DFT results

K3Ag2Cl5 [Imm2] by r²SCAN (remark: without LO-TO splitting) → highest optical phonon frequency at Γ 200 cm^-1
ZrBeB [I41md] by r²SCAN → formation energy per atom -0.62 eV/atom
SnTaS2 [P63/mmc] by r2SCAN+rVV10 → formation energy per atom -0.97 eV/atom
gamma-CsPbCl3 by r²SCAN → net spin moment 0.00 μB per atom
CsBe2Br3Cl2 [C2] by r2SCAN+rVV10 → calculated band gap Eg 5.72 eV
K2Li3InO4 [P-1], temperature: 300 by Boltzmann equation in r2SCAN → average lattice thermal conductivity at 300 K from the Boltzmann transport equation with r2SCAN 1.63 W m⁻¹ K⁻¹, lattice contribution to the thermal conductivity along the least conducting axis at 300 K, calculated by solving the BTE with the r²SCAN functional 1.19 W m⁻¹ K⁻¹, lattice thermal conductivity anisotropy ratio κ_max/κ_min at 300 K (BTE, r2SCAN) 1.67, average frequency-normalised phonon broadening at 300 K at the r2SCAN level 5.1 %, relative coherence contribution to the lattice thermal conductivity at 300 K (r2SCAN) 27 %
Pb3SnTe4 [R-3m] by r2SCAN+rVV10 (remark: without LO-TO splitting) → highest optical phonon frequency at Γ 129 cm^-1 [experiment: Sn0.25Pb0.75Te (alloy, Fm-3m): highest zone-centre phonon 35.7 cm⁻¹ (film, 300 K, infrared reflectivity)]
KVTeO6 [Pnma] by r2SCAN+rVV10 → volume 13.7 Å³ per atom
KNaBe2F6 [P1] by r2SCAN+rVV10 → static dielectric constant ε0 5.6
Mg5Pd4As3 [P-43m] by r²SCAN → formation energy per atom -0.52 eV/atom
CsPbClF2 [P3m1] by GGA-PBEsol → formation energy per atom -2.17 eV/atom
NaCo(CO3)2 [R-3] by r²SCAN → formation energy per atom -1.54 eV/atom
Mg2BiI [P-3m1] by r2SCAN+rVV10 → me* 0.36 m_e
GdMnNiB6 [Imm2] by PBEsol, quasi-harmonic to first order → αL (directional mean, 300 K, PBEsol) 6.5 10⁻⁶/K, DFT-PBEsol average linear TEC in the range 300–1000 K 8.4 10⁻⁶/K, thermodynamic Gruneisen parameter γth from PBEsol at T = 300 K 1.41, thermal pressure coefficient αK_T at 300 K (PBEsol) 4.37 MPa/K
CdSb2Po2Br4 [P3m1] by HSE06+D3 → calculated smallest valence-to-conduction band separation at the same k-point 1.06 eV, theoretical density 6.45 g cm⁻³, energy relative to competing phases 33 meV per atom
NaCdP [Pnma] by HSE06 → net spin moment 0.00 μB per atom
In3AsSe2S [Pmn21] by r²SCAN → me* 0.16 m_e
Be2ThSe4 [Cccm], temperature: 300, grain: 50 by Boltzmann equation in PET-MAD, on a structure that the potential relaxed and DFT didn't → ratio of coherences' conductivity κC to total lattice thermal conductivity at 300 K (Boltzmann equation, machine-learned force field) 3 %, 4-phonon scattering normalised by total scattering for heat-transporting modes at 300 K (phonon Boltzmann equation, MLFF) 3 %, MLIP-BTE mean free path Λ50 at 50% thermal conductivity accumulation at 300 K 40.4 nm, mean phonon thermal conductivity κph at 300 K and 50 nm grain size from the Boltzmann transport equation with a machine-learned interatomic potential 2.41 W m⁻¹ K⁻¹
TiSiTe [P4/nmm] by r²SCAN → r2SCAN electron-phonon resistivity at 300 K in the lowest-resistivity direction 12.03 μΩ cm, resistivity ratio of the least conductive to the most conductive direction at the r2SCAN level 15.69, phonon-limited resistivity at 77 K from the Ziman formula (r2SCAN) 1.76 μΩ cm, r2SCAN phonon-limited TCR at 300 K 0.41 % per K, electron mean free time in the Drude model at 300 K 25.9 fs, intraband plasma energy at the r2SCAN level 3.29 eV
KSrSb [Pnma] by r2SCAN+rVV10 → net spin moment 0.00 μB per atom
Ga3AlSe4 [P3m1] by rev-vdW-DF2 → formation energy per atom -0.61 eV/atom
Ta2NbN5 [Cmcm], start: r²SCAN by GW (G₀W₀@r2SCAN) → calculated band gap Eg 1.86 eV
ScBr2O4(ClO2) [C2] by r²SCAN → formation energy per atom -0.67 eV/atom
LiPt2In [I4/mmm] by r²SCAN → net spin moment 0.00 μB per atom
SrAl2Se4 [I422] by r²SCAN → calculated band gap Eg 3.64 eV
RbNbBr6 [F-43m] by r2SCAN+rVV10 → net spin moment 0.00 μB per atom
Nb2CS MAX phase by PBEsol with the coupling to phonons → Sommerfeld coefficient 6.08 mJ/(mol K²)
BOF [Pca21] by r²SCAN → volume 9.6 Å³ per atom
YCuAl3 [I4mm] by r²SCAN → formation energy per atom -0.49 eV/atom
CaPbBr4 [Pnc2] by rev-vdW-DF2 → formation energy per atom -1.49 eV/atom
Re3BeAlSi4 [P4/nmm] by r²SCAN → theoretical density 10.26 g cm⁻³, cohesive energy 5.85 eV/atom, DOS at EF 0.06 per eV per atom
Li2BeF4 [Pnma] by r²SCAN → ε∞ 1.66